{"compound": "titanium(IV) telluride", "system": "two-dimensional crystal", "method": "DFT (LDA)", "remark": "without LO-TO splitting", "highest zone-center phonon [cm⁻¹]": 280}
{"compound": "titanium orthosilicate", "space_group": "Cmmm", "method": "DFT (LDA)", "remark": "without LO-TO splitting", "highest zone-center phonon [cm⁻¹]": 870}
{"compound": "BiNbO6Sr2", "space_group": "P4/mmm", "method": "MACE-MPA-0 (machine-learned potential)", "remark": "without LO-TO splitting", "highest zone-center phonon [cm⁻¹]": 681}
{"compound": "GeO8SiSn2", "space_group": "Pm", "method": "SevenNet-0+D3(BJ) (machine-learned potential)", "remark": "without LO-TO splitting", "highest zone-center phonon [cm⁻¹]": 832}
{"compound": "ordered Rb0.5K0.5Cl", "space_group": "P4/mmm", "method": "PBE+D3(BJ)", "remark": "without LO-TO splitting", "highest zone-center phonon [cm⁻¹]": 149}
{"compound": "wurtzite gallium(III) antimonide", "space_group": "P63mc", "method": "BLYP", "remark": "without LO-TO splitting", "highest zone-center phonon [cm⁻¹]": 196, "lab value": "GaSb (F-43m): highest zone-centre phonon = 226 cm⁻¹ (by Raman scattering, on a bulk sample)"}
{"compound": "CuTiN2", "space_group": "P63/mmc", "method": "PET-OMat-S (machine-learned potential)", "remark": "without LO-TO splitting", "highest zone-center phonon [cm⁻¹]": 498}
{"compound": "titania", "space_group": "P3121", "method": "DFT-PBE", "remark": "without LO-TO splitting", "highest zone-center phonon [cm⁻¹]": 953, "lab value": "TiO2 (rutile, P42/mnm): highest zone-centre phonon = 826 cm⁻¹ (single crystal, B2g mode)"}
{"compound": "InBr3", "system": "sheet", "method": "DFT-PBEsol", "remark": "without LO-TO splitting", "highest zone-center phonon [cm⁻¹]": 222}
{"compound": "Pd2CoNiSn2Si2", "space_group": "Pm", "method": "MACE-MPA-0 (machine-learned potential)", "remark": "without LO-TO splitting", "highest zone-center phonon [cm⁻¹]": 321}
{"compound": "In4Te2SeS", "space_group": "Fmm2", "method": "PET-OMAD-S (machine-learned potential)", "remark": "without LO-TO splitting", "highest zone-center phonon [cm⁻¹]": 291}
{"compound": "rock-salt HfN", "space_group": "Fm-3m", "method": "PET-OMat-S (machine-learned potential)", "remark": "without LO-TO splitting", "highest zone-center phonon [cm⁻¹]": 475}
{"compound": "beryllium dichloride", "space_group": "Fm-3m", "method": "PBE+D3(BJ)", "remark": "without LO-TO splitting", "highest zone-center phonon [cm⁻¹]": 227}
{"compound": "Mn3RuSe8", "space_group": "R-3", "method": "PET-OMat-S (machine-learned potential)", "remark": "without LO-TO splitting", "highest zone-center phonon [cm⁻¹]": 351}
{"compound": "K5AgTe3", "space_group": "P-62m", "method": "PET-MAD-S 1.6 (machine-learned potential)", "remark": "without LO-TO splitting", "highest zone-center phonon [cm⁻¹]": 146}
{"compound": "Ba3Zr2Te7", "space_group": "I4/mmm", "method": "PET-MAD-S 1.6 (machine-learned potential)", "remark": "without LO-TO splitting", "highest zone-center phonon [cm⁻¹]": 181}
{"compound": "2H-WSe2", "space_group": "P63/mmc", "system": "+1% biaxial strain in the (0001) plane", "method": "PET-MAD-S 1.6+D3(BJ) (machine-learned potential)", "remark": "without LO-TO splitting", "highest zone-center phonon [cm⁻¹]": 309, "lab value": "unstrained WSe2 (P63/mmc): highest zone-centre phonon = 310 cm⁻¹ (resonant Raman scattering)"}
{"compound": "HfZrTi2O8", "space_group": "Cmm2", "system": "-1% uniaxial strain along [100]", "method": "PET-MAD-S 1.6 (machine-learned potential)", "remark": "without LO-TO splitting", "highest zone-center phonon [cm⁻¹]": 807}
{"compound": "CNNb2", "space_group": "Pmm2", "system": "+2% biaxial strain in (100), no Poisson relaxation", "method": "DFT-PBE", "remark": "without LO-TO splitting", "highest zone-center phonon [cm⁻¹]": 562}
{"compound": "Zr2SSe3", "space_group": "P3m1", "method": "rev-vdW-DF2", "remark": "without LO-TO splitting", "highest zone-center phonon [cm⁻¹]": 309}
{"compound": "InAl2P3", "space_group": "P3m1", "system": "+2% uniaxial strain along [1-100]", "method": "DFT-PBE", "remark": "without LO-TO splitting", "highest zone-center phonon [cm⁻¹]": 426}
{"compound": "strontium disilicide", "space_group": "P6/mmm", "method": "PET-OMAD-S (machine-learned potential)", "remark": "without LO-TO splitting", "highest zone-center phonon [cm⁻¹]": 417}
{"compound": "AlCo6Ta", "space_group": "P-6m2", "method": "MACE-MPA-0 (machine-learned potential)", "remark": "without LO-TO splitting", "highest zone-center phonon [cm⁻¹]": 325}
{"compound": "CaF2-type platinum dialuminide", "method": "PET-MAD-S 1.6 (machine-learned potential)", "remark": "without LO-TO splitting", "highest zone-center phonon [cm⁻¹]": 286}
{"compound": "Au2P2Y", "space_group": "I4/mmm", "method": "DFT-PBE", "remark": "without LO-TO splitting", "highest zone-center phonon [cm⁻¹]": 305}
{"compound": "zinc metasilicate", "space_group": "C2/m", "method": "MACE-MPA-0 (machine-learned potential)", "remark": "without LO-TO splitting", "highest zone-center phonon [cm⁻¹]": 868}
{"compound": "CdI2-type hafnium(IV) selenide", "method": "r2SCAN+rVV10", "remark": "without LO-TO splitting", "highest zone-center phonon [cm⁻¹]": 222}
{"compound": "GaO3Y", "space_group": "P63/mmc", "method": "MACE-MPA-0 (machine-learned potential)", "remark": "without LO-TO splitting", "highest zone-center phonon [cm⁻¹]": 707}
{"compound": "Al2As2GaP", "space_group": "Cm", "method": "GFN1-xTB (tight binding)", "remark": "without LO-TO splitting", "highest zone-center phonon [cm⁻¹]": 394}
{"compound": "rock-salt magnesium sulphide", "space_group": "Fm-3m", "system": "+3% biaxial strain in (001), no Poisson relaxation", "method": "DFT-PBE", "remark": "without LO-TO splitting", "highest zone-center phonon [cm⁻¹]": 232, "lab value": "unstrained MgS (Fm-3m): highest zone-centre phonon = 240 cm⁻¹ (infrared spectroscopy)"}
{"compound": "CuNi2Ru", "space_group": "P-6m2", "method": "PET-OMat-S (machine-learned potential)", "remark": "without LO-TO splitting", "highest zone-center phonon [cm⁻¹]": 277}
{"compound": "cadmium(II) oxide", "space_group": "P42/mnm", "method": "DFT-PBEsol", "remark": "without LO-TO splitting", "highest zone-center phonon [cm⁻¹]": 489, "lab value": "CdO (rocksalt, Fm-3m): highest zone-centre phonon = 262 cm⁻¹ (infrared measurements)"}